First-principles data

Calculations on Nb5Mn5Si6 (P31m, no. 157) with GGA-PBE yield a density of states within about 0.4 eV of the Fermi energy of 0.797 states/eV per atom, a spin polarization around the Fermi energy of -6.57 % and a highest spin magnetic moment among all atomic sites of 2.682 μB.
Calculations on ZrTiV2Co4Si4 (Pm, no. 6) (+2% (001) biaxial strain, out-of-plane dimension fixed) with GGA-PBEsol yield a density of states within about 0.4 eV of the Fermi energy of 0.857 states/eV per atom.
Calculations on SnGeSe4 (P21/c, no. 14) (uniaxial strain ε = +1.6% along [010]) with DFT-LDA (remark: doubtful) yield a density of states within about 0.4 eV of the Fermi energy of 0.258 states/eV per atom.
Calculations on hcp scandium with r2SCAN meta-GGA yield a density of states within about 0.4 eV of the Fermi energy of 1.677 states/eV per atom, a Hill shear modulus of 29.24 GPa, an E_VRH of 74.66 GPa, a C11 of 100.2 GPa, a C12 of 44.14 GPa and a C13 of 28.98 GPa. In the lab, it shows a shear modulus of 29.4 GPa (α, hcp, 300 K), a Young's modulus of 74.4 GPa (CRC handbook value), a C11 of 99.3 GPa (295 K, measured values compiled by Hearmon), a C12 of 39.7 GPa (hexagonal, single crystal, 298 K) and a C13 of 29.4 GPa (single crystal).
Calculations on TaCr2 (P63/mmc, no. 194) with GGA-PBE yield a density of states within about 0.4 eV of the Fermi energy of 0.977 states/eV per atom.
With GGA-PBEsol, we obtain for Pt3NiCu8 (Pmmm, no. 47) (uniaxial strain ε = +1.5% along [100]) a density of states within about 0.4 eV of the Fermi energy of 0.606 states/eV per atom, an energy difference ΔE with respect to the unstrained lattice of 0.882 meV atom⁻¹ and a uniaxial stress (+ tensile, − compressive) of 1.621 GPa.
Calculations on Ta4WN4Cl4 (P3m1, no. 156) with vdW-DF-cx yield a density of states within about 0.4 eV of the Fermi energy of 0.512 states/eV per atom.
With GGA-PBE, we obtain for indium metal (C2/m, no. 12) a density of states within about 0.4 eV of the Fermi energy of 0.461 states/eV per atom.
Calculations on Pt2NiAg2Cu7 (Pmmm, no. 47) (-3.6% (001) biaxial strain, out-of-plane dimension fixed) with GGA-PBE yield a density of states within about 0.4 eV of the Fermi energy of 0.441 states/eV per atom, an energy difference ΔE with respect to the unstrained lattice of 38.27 meV atom⁻¹ and a ⟨σ_∥⟩ (tension positive) of -14.03 GPa.
With DFT-LDA, we obtain for Ti4Co7Ge6 (Im-3m, no. 229) a density of states within about 0.4 eV of the Fermi energy of 0.687 states/eV per atom.
With rSCAN, we obtain for Co (Fm-3m) (spins ferromagnetic) a density of states within about 0.4 eV of the Fermi energy of 0.743 states/eV per atom, a spin polarization around the Fermi energy of -67.39 % and a highest spin magnetic moment among all atomic sites of 1.971 μB. As measured, Co (cubic close-packed (fcc), nanocrystalline, Fm-3m) has an ordered moment of 1.8 μB (film, 21.6 nm, for Co, 300 K, SQUID magnetometry).
With GGA-PBEsol, we obtain for Hf4Ti3N7 (R-3m, no. 166) (+4.5% strain along [0001], no Poisson relaxation) a density of states within about 0.4 eV of the Fermi energy of 0.367 states/eV per atom, an energy difference ΔE with respect to the unstrained lattice of 29.64 meV atom⁻¹ and a uniaxial stress (+ tensile, − compressive) of 19.31 GPa.
With GFN1-xTB (tight binding), we obtain for NbWS3Se (C2/m, no. 12) (-1.5% (100) biaxial strain) (remark: doubtful: the cells may differ in a second way, such as a distortion that only some of them made, so their differences needn't come from the stated change) a density of states within about 0.4 eV of the Fermi energy of 0.533 states/eV per atom and an energy difference ΔE with respect to the unstrained lattice of 3.222 meV atom⁻¹.
With AM05, we obtain for Zn2Mn2N (Cmmm, no. 65) a density of states within about 0.4 eV of the Fermi energy of 0.647 states/eV per atom and a highest spin magnetic moment among all atomic sites of 3.727 μB.
Calculations on FeB-type hafnium monosilicide with DFT-LDA yield a density of states within about 0.4 eV of the Fermi energy of 0.268 states/eV per atom.
With rev-vdW-DF2, we obtain for TaW2SnSe3S5 (P3m1, no. 156) (+1.6% (0001) biaxial strain) (remark: doubtful: the result may owe much to the strain of another method's geometry) a density of states within about 0.4 eV of the Fermi energy of 0.319 states/eV per atom.
Calculations on CoPt3Ni2 (P2/m, no. 10) with r2SCAN meta-GGA yield a density of states within about 0.4 eV of the Fermi energy of 0.951 states/eV per atom, a spin polarization around the Fermi energy of -59.08 % and a highest spin magnetic moment among all atomic sites of 2.134 μB.
Calculations on HfTi2NbSi8 (Amm2, no. 38) (+4.5% (001) biaxial strain, out-of-plane dimension fixed) with DFT-LDA yield a density of states within about 0.4 eV of the Fermi energy of 0.392 states/eV per atom.
With r2SCAN+D3(BJ), we obtain for AlB3As4 (Imm2, no. 44) (under 1.5 GPa pressure) (remark: doubtful: the average over energy may be far from the value at the Fermi level itself, and can even change the other way) a density of states within about 0.4 eV of the Fermi energy of 0.138 states/eV per atom.
Calculations on Co2Ni3Si10 (Immm) (-1% biaxial strain in the (001) plane) with r2SCAN meta-GGA yield a density of states within about 0.4 eV of the Fermi energy of 0.146 states/eV per atom.
Calculations on Co2Ni2SiGe (Pm, no. 6) (uniaxial strain ε = +0.75% along [001]) with revPBE yield a density of states within about 0.4 eV of the Fermi energy of 0.749 states/eV per atom.
Calculations on Fe2PtNi9 (P4/mmm, no. 123) (+3% (001) biaxial strain) with r2SCAN meta-GGA yield a density of states within about 0.4 eV of the Fermi energy of 0.829 states/eV per atom, a spin polarization around the Fermi energy of -62.88 % and a highest spin magnetic moment among all atomic sites of 3.130 μB.
With optB88-vdW, we obtain for Sn2SSe3 (P-3m1, no. 164) (remark: doubtful) a density of states within about 0.4 eV of the Fermi energy of 0.464 states/eV per atom.
With MS2, we obtain for Ti3Mo3C2N4 (P3m1, no. 156) (lattice fixed to that of Hf3Mo3C2N4) a density of states within about 0.4 eV of the Fermi energy of 0.464 states/eV per atom.